## F₆NaNiRu (P312)
r2SCAN+rVV10 results
volume: 11.5 Å³/atom

## LiNi₂Si₂ (Pbcm)
DFT (r2SCAN) results
volume: 12.0 Å³/atom

## CuLi₆N₃ (P2/c)
DFT (r2SCAN) results
volume: 12.4 Å³/atom

## RbSr2ReO6 (P-1)
DFT (r2SCAN) results
volume: 15.3 Å³/atom

## AuCs₂Sn (I4̄2m), no spin
DFT (r2SCAN) results
volume: 52.2 Å³/atom

## PdRh₂Zr₆ (I4/mcm)
DFT (r2SCAN) results
volume: 19.9 Å³/atom

## zirconium dioxide (P2₁/m)
DFT-PBE results
volume: 12.1 Å³/atom
observed: ZrO2 (P21/c): volume 11.70 Å³/atom (diffraction)

## Cu₂HfHgTe₄ (P3₁)
HSEsol results
volume: 28.8 Å³/atom

## C₂Cl₂O₂Pt (Cmcm)
r2SCAN+D4 results
volume: 23.6 Å³/atom

## Y4CO2Se2 (R-3m)
DFT (r2SCAN) results
volume: 18.6 Å³/atom

## B₂₇Bi₈F₉O₃₆ (P1), no spin
r2SCAN+rVV10 results
volume: 13.2 Å³/atom

## Cl₆MnRu (C2)
r2SCAN+rVV10 results
volume: 22.8 Å³/atom